DFT results

r²SCAN+SOC gives Zn substituting for Au in CsRb2Au3As2 (R-3m) (1 in 12) (remark: doubtful: it includes the strain energy of another functional's geometry) a substitution energy E_sub of 0.81 eV.
PET-OMat-S (machine-learned potential) gives B2 CoAl (Pm-3m) a longitudinal sound speed in the polycrystalline material of 7.117 km s⁻¹, an isotropic aggregate VS of 4.067 km s⁻¹ and a Debye characteristic temperature from elastic data of 594.5 K. In experiments on it, the Debye temperature is 630 K (calorimetric, adiabatic low-temperature calorimetry).
HSE predicts that a (100) slab of rubidium lithium fluoride RbLi2F3 (Immm) (7.7 Å thick film) has a calculated min. direct gap of 7.585 eV.
GW (G0W0 from r²SCAN) gives As substituting for N in CdCN2 (R-3m) (1 of 16 replaced) a calculated largest Eg near the Fermi energy of 3.046 eV and a calculated HOMO-LUMO gap of 3.046 eV.
r²SCAN gives Au2GeO3 (Cc) (remark: doubtful: two programs disagree under PBEsol) an a of 6.797 Å, a length of lattice vector b of 11.09 Å, a c lattice constant of 5.336 Å, an average nearest-neighbor distance of 1.841 Å and a Ge–neighbour distance averaged over the 4 closest atoms of 1.771 Å.
HISS+SOC gives a (100) slab of lanthanum palladium antimonide LaPdSb2 (P4/nmm) (9.0 Å thick film) a calculated band gap of 0.00 eV.
HSE gives Mg3IrCu intermetallic (Cmcm) (remark: doubtful: it includes the strain energy of another functional's geometry) an E_f of -0.25 eV/atom.
GGA-PBEsol gives Ge substituting for Ga in D03 Fe3Ga (1 of 8 replaced) a N(E) within ~0.4 eV of EF of 0.966 states/eV per atom, a spin polarisation near the Fermi level of -22.60 %, a net μ_spin per cell of 46.49 Bohr magnetons and a max. atomic spin moment ms of 2.447 Bohr magnetons.
GGA-PBEsol gives a (110) slab of hafnium zirconium oxide HfZrO4 (I4_1/amd) (5.3 Å thick film) a surface formation energy of 1.80 J/m^2.
MACE-MPA-0 (machine-learned potential) gives neutral antisite Sn on the Pb sublattice (site 3 of 6) in Pb6Sn2Se7Te (Pm) (relative to the pure elements, supercell of 32 atoms) a formation energy E_f of 0.24 eV.
r²SCAN+D3(BJ) predicts that the barium copper phosphide BaCu2P2 (P4/nmm) has an E_f of -0.60 eV/atom.
DFT-LDA gives a (100) slab of strontium palladium phosphide SrPd2P4 (I4/mmm) (13.8 Å thick film) a N(E) within ~0.2 eV of EF of 0.128 states/eV per atom.
GGA-PBEsol gives a (010) slab of BaCa2Au2 intermetallic (Cmc2_1) (14.6 Å thick film) (remark: doubtful) a N(E) within ~0.2 eV of EF of 0.746 states/eV per atom.
r²SCAN+D3(BJ)-ATM gives the (100) surface of Hg3ZnTe4 (I-42m) (12.8 Å film) a conduction band minimum below the vacuum level of 4.11 eV.
r²SCAN predicts that ScSbSe (P4/nmm) has an a of 3.858 Å, a c lattice constant of 9.830 Å, a density ρ of 5.577 g/cc, an average nearest-neighbor distance of 2.804 Å and a minimum interatomic distance of 2.726 Å.
BEEF-vdW gives Mo substituting for Fe (site 2 of 5) in Fe5Ni3 intermetallic (R3m) (doped with 5% molybdenum) (remark: doubtful) a N(E) within ~0.4 eV of EF of 1.115 states/eV per atom, a spin polarisation near the Fermi level of -51.29 %, a net μ_spin per cell of 53.61 Bohr magnetons and a max. atomic spin moment ms of 2.595 Bohr magnetons.
EV93 gives RbCrS2O8 (P-3) a max. atomic spin moment ms of 2.827 Bohr magnetons.
GGA-PBEsol predicts that the (010) surface of TiNbNi (Ima2) (12.1 Å film) has a N(E) within ~0.2 eV of EF of 1.140 states/eV per atom.
SG4 predicts that Si substituting for C in Y2CN2O2 (P6_3/mmc) (1 of 6 replaced) has a calculated largest Eg near the Fermi energy of 1.989 eV and a calculated HOMO-LUMO gap of 1.989 eV.
WC gives Bi substituting for Si (next to 6 Pt and 3 Zr) in zirconium platinum silicide Zr3Pt4Si4 (C2/m) (1 of 12 replaced) a N(E) within ~0.4 eV of EF of 0.397 states/eV per atom.
GGA-PBEsol predicts that Ca4Mg intermetallic (P-42_1c) has a cell volume per atom of 38.0 Å³/atom.
GGA-PBEsol predicts that Cr8Co (I4/mmm) has a N(E) within ~0.2 eV of EF of 0.991 states/eV per atom, a spin polarisation near the Fermi level of 13.66 %, a GH of 112.4 GPa, a VRH Young's modulus of 296.5 GPa, a C11 of 450.8 GPa and a C12 of 187.3 GPa.
HSE gives the neutral Sc vacancy in ScHf2Pt2 intermetallic (P4/mbm) (relative to the pure elements, supercell of 30 atoms) (remark: doubtful: it includes the strain energy of another functional's geometry) a formation energy E_f of 2.22 eV.
DFT-LDA predicts that the nickel platinum aluminum oxide NiPtAl2O8 (Pmmm) has a N(E) within ~0.4 eV of EF of 0.539 states/eV per atom.
r²SCAN+rVV10 predicts that Ge substituting for As in manganese palladium arsenide MnPd5As (P4/mmm) (1 of 4 replaced) has a N(E) within ~0.4 eV of EF of 0.330 states/eV per atom, a spin polarisation near the Fermi level of 21.86 %, a net μ_spin per cell of 17.98 Bohr magnetons and a max. atomic spin moment ms of 4.306 Bohr magnetons.
optPBE-vdW gives Hg substituting for Ga in iron cobalt gallium carbide Fe2CoGaC (P2/m) (1 of 6 replaced) a N(E) within ~0.4 eV of EF of 1.019 states/eV per atom, a spin polarisation near the Fermi level of -32.52 %, a net μ_spin per cell of 14.29 Bohr magnetons and a max. atomic spin moment ms of 1.373 Bohr magnetons.
v2-sregTM gives a (100) slab of silver aluminum oxide AgAlO2 (Pna2_1) (13.4 Å thick film) an ionisation energy of 5.34 eV.
GGA-PBEsol gives W substituting for Mo (next to 9 Ge) in TaMo3Ge7Si (Pm) (1 in 6) a N(E) within ~0.4 eV of EF of 0.232 states/eV per atom.
SevenNet-l3i5+D3(BJ) (machine-learned potential) predicts that In substituting for Sb (3-fold site) in Sb2AsS2 (C2/m) (1 of 12 replaced) has a substitution energy E_sub of -0.06 eV.
r²SCAN predicts that the neutral Cs vacancy in cesium mercury indium telluride CsHg2InTe4 (I222) (supercell of 32 atoms) has a net μ_spin per cell of 1 Bohr magnetons and a max. atomic spin moment ms of 0.065 Bohr magnetons.
r²SCAN predicts that a neutral Na-on-K antisite in KNa2 (P63/mmc) (36-atom cell, K-rich) has a formation energy E_f of 0.19 eV.
r²SCAN gives Ti substituting for Sc in Sc2NiAl8 (P4/mmm) (1 in 8) a N(E) within ~0.4 eV of EF of 0.312 states/eV per atom.